crystal & space group & case & expt. & theory & remark & result \\
\hline
spinel CdAl2S4 & - & - & CdAl2S4 (tetragonal, I-4): band gap = 4.2 eV (approximate) & PBE0@PBE & - & calculated band gap 4.22 eV \\
Al2NP & No. 156 & neutral vacant P site, simulation box of 36 atoms & - & PBE+D4 & - & net spin magnetisation per cell 0.926 μB; largest single-site spin moment (m_max) 0.542 μB \\
NbWN2Cl2 & No. 8 & two-dimensional structure, 2-layer & - & DFT-LDA & - & density of states N(E) averaged over approximately EF ± 0.2 eV 0.295 states/eV per atom \\
SnSi2 & No. 156 & - & - & PET-OMat-S (machine-learned potential) & - & E_f 0.16 eV/atom \\
ordered Ga0.125Al0.875N & No. 6 & neutral vacant N site (site 3 of 8), simulation box of 32 atoms & - & DFT (r2SCAN) & doubtful & net spin magnetisation per cell 0.500 μB; largest single-site spin moment (m_max) 0.027 μB \\
N-phase NaNbO3 & - & (11-20) facet, t_film = 11.0 Å & - & DFT (PBE) & - & CBM depth below vacuum 3.93 eV \\
ZnSe & - & (110) facet, t_film = 12.0 Å & ionisation energy = 6.82 eV ((110) face) & DFT (PBE) & - & ionization energy 5.73 eV \\
L12 AlFe3 & - & neutral vacant Fe site, simulation box of 32 atoms & - & DFT (PBEsol) & - & density of states N(E) averaged over approximately EF ± 0.4 eV 0.761 states/eV per atom; spin polarization near EF -29.90 %; largest single-site spin moment (m_max) 2.352 μB \\
GaAs & - & (110) facet, t_film = 4.1 Å & surface energy = 0.76 J/m² (single crystal, (110) face, double cantilever beam) & DFT (PBE) & - & surface energy per unit area 0.44 J m⁻² \\
Ti2NbMoN4 & P-3m1 & - & - & LAK & - & density of states N(E) averaged over approximately EF ± 0.4 eV 0.570 states/eV per atom \\
HfZr3O8 & I-42m & - & - & DFT (PBEsol) & - & mixing enthalpy with respect to P42/nmc HfO2 and P42/nmc ZrO2 0.086 meV per atom \\
FeTeS & Pmn21 & - & - & DFT (PBE) & - & direction-averaged hole mass mh (harmonic mean) 0.652 m_0 \\
Au3Mg2 & No. 164 & (0001) facet, t_film = 11.2 Å & - & PBE+D3(BJ) & doubtful & density of states N(E) averaged over approximately EF ± 0.2 eV 0.376 states/eV per atom \\
SnGe & F-43m & (110) surface, 6.6 Å film, hydrogen-capped & - & DFT (PBEsol) & doubtful: it includes the strain energy of another functional's geometry & surface energy referenced to the bulk and molecular H2 0.314 J m⁻² \\
ordered Zr0.25Ti0.75Si & No. 6 & Sc replacing Zr, (100) biaxial strain ε∥ = -2.4% (ordered-cell indexing), 1 of 4 sublattice sites & - & DFT (PBE) & - & substitution energy E_sub 0.26 eV \\
MgPb3O4 & No. 107 & two-dimensional structure, 2-layer & - & rev-vdW-DF2 & doubtful & ionization energy 4.63 eV \\